First-principles data

DFT (r2SCAN) predicts that diamond-cubic germanium has a cell length a of 5.680 Å. Experiment gives it a = 5.657 Å (300 K).
r2SCAN+rVV10 predicts that B2 thallium(I) bromide has an isotropic shear modulus of 12.3 GPa, a Young's modulus (isotropic average) of 32.1 GPa, an isotropic Poisson ratio ν of 0.310, an elastic stiffness c11 of 46.2 GPa, an elastic stiffness c12 of 19.3 GPa and an elastic stiffness c13 of 19.3 GPa. When it is measured, the shear modulus is 8.8 GPa, the Young's modulus is 23 GPa, the Poisson's ratio is 0.324 (CsCl type, single crystal, 293 K, Hill average of single-crystal constants, ultrasonic pulse), the C11 is 37.3 GPa (CsCl type) and the C12 is 14.8 GPa (cubic, single crystal, 298 K).
r2SCAN+D4 gives GaSm$_4$SbS$_9$ (Aea2, orthorhombic) a volume of 22.7 Å³ per atom. Experimentally, it has a volume of 22.52 Å³/atom (293 K, diffraction).
rev-vdW-DF2 gives L12 AuCu$_3$ a cell length a of 3.758 Å. Experimentally, AuCu3 (Pm-3m) has a = 3.76 Å (AuCu3 type (L1_2)).
DFT (r2SCAN) predicts that A15 AlMo$_3$ has a volume of 15.1 Å³ per atom.
LAK, Reuss's bound, as under hydrostatic pressure predicts that hexagonal lanthana (P$\bar{3}$m1, trigonal) has a bulk modulus B$_0$ of 113 GPa. When it is measured, the bulk modulus is 113 GPa (A-type hexagonal).
CAM-B3LYP predicts that Rb3Nb2AsSe11 (Cc) (on the r2SCAN+rVV10 structure) has a calculated direct band gap of 4.66 eV.
r2SCAN+rVV10 gives B2 thallium(I) chloride a calculated direct band gap of 2.36 eV. In the lab, TlCl (Pm-3m) shows a smallest direct gap of 3.42 eV.
revTPSS gives zinc-blende silicon carbide an elastic stiffness c33 of 388 GPa, an elastic stiffness c44 of 246 GPa and an elastic stiffness c66 of 246 GPa. Experiment gives it a C44 of 256 GPa (β, single crystal, 298 K).
DFT-PBEsol gives MoB-type tungsten monoboride an elastic stiffness c33 of 610 GPa, an elastic stiffness c44 of 240 GPa and an elastic stiffness c66 of 270 GPa.
r2SCAN, corrected for spin-orbit coupling predicts that CsCdInTe3 (C2/c) has an enthalpy of formation of -0.81 eV per atom.
r2SCAN+D3 gives K$_2$SiO$_3$ (potassium metasilicate) (P2$_1$/c, monoclinic) a volume of 16.4 Å³ per atom. When it is measured, the volume is 16.80 Å³/atom (diffraction).